DFT results

## HfZr2CN2 (Imm2)
PET-OMAD-S (machine-learned potential) results
bulk elastic modulus: 235 GPa

## PbCs₂ClBr₅ (I4mm, #107)
DFT (PBEsol) results
bulk elastic modulus: 11 GPa

## ordered SnS₀.₄Se₀.₄Te₀.₂ (R3m, #160), (101̄0) in-plane biaxial strain of +2.4%
r2SCAN meta-GGA results
remark: doubtful: the cells may differ in a second way, such as a distortion that only some of them made, so their differences needn't come from the stated change; without LO-TO splitting
highest Γ-point phonon frequency: 220 cm^-1

## Al₄ZrSc (F4̄3m, #216)
DFT (PBEsol) results
DOS within ~0.2 eV of EF: 0.399 states/eV per atom

## ordered In₀.₅Ga₀.₂₅Al₀.₂₅Se (C2, #5), (001)-plane biaxial strain: +4.5%, cell clamped out of plane
DFT (PBEsol) results
calculated direct band gap: 1.667 eV

## AlLa₅ (Cmmm, #65)
DFT (PBEsol) results
remark: doubtful
ρ(300 K): 140 micro-ohm cm

## Nb3Ru (Immm)
optB88-vdW results
volume: 17 Å^3/atom

## AgAuO2 (Cmcm)
RPA@r2SCAN results
formation energy: 0.0 eV/atom

## Ni₃Ta (P6₃/mmc, #194)
EAM (force field) results
volume: 12 Å^3/atom
observed: Ni3Ta (Pmmn): volume 12.34 Å³/atom (diffraction)

## Bi₃Al₃Cd₃SeS₂ (Cm, #8)
PET-OMat-S (machine-learned potential) results
bulk elastic modulus: 39 GPa

## NbTi₂Si₂ (P4/mbm, #127)
SevenNet-l3i5 (machine-learned potential) results
formation energy: -0.8 eV/atom

## PtK₂P₂ (Cmcm, #63)
SCAN+rVV10 results
remark: doubtful
electron band mass: 0.77 mₑ

## tantalum digermanide (I4/mmm, #139)
HSE06 hybrid DFT results
volume: 16 Å^3/atom
observed: TaGe2 (P6222): volume 15.79 Å³/atom (diffraction)

## orthorhombic magnesium silicon nitride (Pna2₁, #33), (100) in-plane biaxial strain of +0.75%
HISS results
calculated band gap Eg: 6.4 eV
observed: unstrained MgSiN2 (Pna21): band gap 5.6 eV (X-ray emission and absorption)

## GaAu₂Mn (Fm3̄m, #225)
MACE-MPA-0 (machine-learned potential) results
bulk elastic modulus: 118 GPa

## Ca₃Se₂Te (P3̄m1, #164)
PET-OMAD-S (machine-learned potential) results
elastic stiffness c44: 37.50 GPa
Voigt-Reuss-Hill Poisson ratio ν_VRH: 0.228
aggregate compressional wave velocity VP: 4.531 km s⁻¹
polycrystalline transverse sound velocity: 2.689 km s⁻¹
θD from elastic constants: 295.1 K

## ordered BaHf₀.₅Ti₀.₅RhSb₂ (C222, #21)
r2SCAN meta-GGA results
remark: without LO-TO splitting
highest Γ-point phonon frequency: 274 cm^-1

## NbP4 (C2/c)
HSE06 hybrid DFT results
calculated band gap Eg: 0.0 eV

## Ga2Al5P7 (Imm2)
PET-OMat-S (machine-learned potential) results
formation energy: -0.6 eV/atom

## Y₃As₂Bi (P3̄m1, #164), (0001) in-plane biaxial strain of +0.8%
HSE06 hybrid DFT results
remark: without LO-TO splitting
highest Γ-point phonon frequency: 207 cm^-1

## TaCs₃S₂Se₂ (Fmm2, #42), (001) in-plane biaxial strain of -1%
MACE-MPA-0 (machine-learned potential) results
volume: 39 Å^3/atom

## magnesium orthosilicate (P3̄m1, #164), -2.4% [11̄00] uniaxial strain
r2SCAN meta-GGA results
E_strain: 2.959 meV atom⁻¹
uniaxial stress (+ tensile, − compressive): -3.904 GPa

## PdRuSc₂ (P4/mmm, #123)
MACE-MPA-0 (machine-learned potential) results
bulk elastic modulus: 128 GPa

## Nb₂Ta₂CN (Pm, #6)
PET-OMAD-S (machine-learned potential) results
softest optical mode frequency at q = 0 (negative if unstable): 116.8 cm^-1